DFT results

Formula; Symmetry; Case; Functional; Remark; Result; experiment
Au3Cd3In4; Im-3m; treated as non-magnetic; r2SCAN; -; heat of formation -0.23 eV/atom; -
LaRhGeO5; Pbam; -; r2SCAN; -; "shear modulus 65.1 GPa; Young's modulus 174 GPa"; -
Zn24S23; Pm; (010) surface; r2SCAN; -; E_surf 0.50 J/m2; -
BiSbO2S; Pnma; -; r2SCAN+D4; -; heat of formation -1.00 eV/atom; -
CsCuThSe3; Cmcm; -; HSE06; -; "calculated direct band gap 2.67 eV; calculated fundamental gap including spin–orbit effects 2.58 eV; mass density 5.89 g cm⁻³; ΔE vs. competing phases -96 meV/atom"; -
CdBrCl; Pnma; -; r2SCAN+rVV10; -; "conduction-band density of states effective mass 0.32 m₀; m*_DOS,h 2.82 m₀; smallest vertical gap to the next band up among states near the conduction band edge 0.91 eV; lightest principal electron mass 0.30 m₀; m*e along the heaviest axis 0.34 m₀; energy separation between the CBM and the opposite-spin conduction band edge 0.00 eV"; -
HgScAlSiO6; C2; -; r2SCAN; -; B0 111 GPa; -
Mg4Zn2As3N9; Cmc2_1; -; HSEsol; -; "calculated direct band gap 3.93 eV; calculated fundamental gap including spin–orbit effects 3.79 eV; mass density 4.62 g cm⁻³; ΔE vs. competing phases 1 meV/atom"; -
aragonite CaCO3; Pnma; -; r2SCAN; -; magnetic moment per atom 0.00 Bohr magnetons per atom; -
Y3Zr2Sn3; P6_3/mcm; (0001) facet; r2SCAN; -; E_surf 1.26 J/m2; -
In24GeBi22Te; P-4m2; (100) facet; r2SCAN; -; "energy of hydrogen adsorption with the regularized-restored SCAN (r²SCAN) functional 0.54 eV; energy of chlorine adsorption with the regularized-restored SCAN (r²SCAN) functional -0.80 eV; hydrogen adsorption energy minus chlorine adsorption energy with the r2SCAN meta-GGA functional 1.34 eV"; -
BaSnAs2; I-42d; -; r2SCAN; -; "calculated direct band gap 0.79 eV; calculated fundamental gap including spin–orbit effects 0.71 eV"; -
CaV4O8; Cm; -; r2SCAN+U; -; magnetic moment per atom 0.00 Bohr magnetons per atom; -
Hf5TiC6; P4/mmm; (110) facet; r2SCAN; -; E_surf 1.80 J/m2; -
MgFe2O4; R-3m; -; r2SCAN+U; -; volume 11.3 A^3/atom; MgFe2O4 (P4122): volume 9.98 Å³/atom (diffraction)
Ruddlesden-Popper Ba2PbO4; -; -; r2SCAN+rVV10; -; heat of formation -2.28 eV/atom; -
BeV2O4; P2_1/c; -; r2SCAN+U; -; B0 212 GPa; -
La4AcNi2Pd2In; P2/m; -; r2SCAN; with most of the surface rearranged; "Wulff-shape surface energy Σγ_hkl A_hkl/ΣA_hkl 0.82 J/m2; percentage area of the main crystallographic form in the equilibrium habit 36 %; particle flatness (Wulff model) 1.12; elongation ratio of the Wulff shape 1.05; ECS sphericity 0.93; E_f of a 5 nm nanoparticle -0.368 eV/atom"; -
InAlSb2; I-42d; interstitial H; r2SCAN, against HSE06's band edges; -; "donor level below the CBM 0.65 eV; acceptor ionization energy ΔEA from the valence band edge 0.59 eV; energy separation between the deepest defect level and the nearest band edge 0.59 eV; formation energy of H_i⁺ at the VBM 1.35 eV"; -
NaW2O5(AsO4); P2_12_12_1; -; r2SCAN; -; "mass density 5.71 g cm⁻³; ΔE vs. competing phases -4 meV/atom; E_coh per atom 5.55 eV/atom"; -
ZnNbF6; R-3; -; r2SCANh; the magnetic order is undecided; magnetic moment per atom 0.00 Bohr magnetons per atom; -
LaTaO4; I4_1/a; -; r2SCAN; -; "mass density 7.51 g cm⁻³; ΔE vs. competing phases 13 meV/atom; E_coh per atom 7.38 eV/atom"; -
RbCuHfS3; Cmcm; (011) surface; r2SCAN; -; E_surf 0.48 J/m2; -
W3MoC4; Imm2; -; r2SCAN; -; heat of formation -0.17 eV/atom; -
Cs9K3Mn2W4O24; P-1; -; r2SCAN+U; -; volume 21.4 A^3/atom; -
MgZnBe2Te4; Pc; face: (0 1 0); a search for surface states (r2SCAN+rVV10); may differ on a face or cut of like energy; "calculated combined extension of occupied and unoccupied surface states into the gap 0.09 eV; calculated in-gap extent of occupied surface states above the bulk VBM 0.00 eV; calculated extent of unoccupied surface states into the band gap 0.09 eV"; -
TaNi4Bi; P4/nmm; -; r2SCAN; -; volume 15.4 A^3/atom; -
ZrRuTe; Pnma; -; r2SCAN; -; "shear modulus 67 GPa; Young's modulus 176 GPa"; -
Li17Mg18Ni4; I4/mmm; -; r2SCAN; -; volume 18.7 A^3/atom; -
1T-TiTe2; -; -; r2SCAN+D4; -; "mass density 6.06 g cm⁻³; DOS(EF) 0.41 per eV per atom"; density 6.26 g/cm³ (CdI2 type, X-ray diffraction)
AcWN3; R3c; (02-21) facet; r2SCAN; may be polar; E_surf 1.57 J/m2; -
Mn6Ge; C2/m; -; r2SCAN; -; "mass density 6.71 g cm⁻³; ΔE vs. competing phases 25 meV/atom; E_coh per atom 3.39 eV/atom; DOS(EF) 0.55 per eV per atom"; -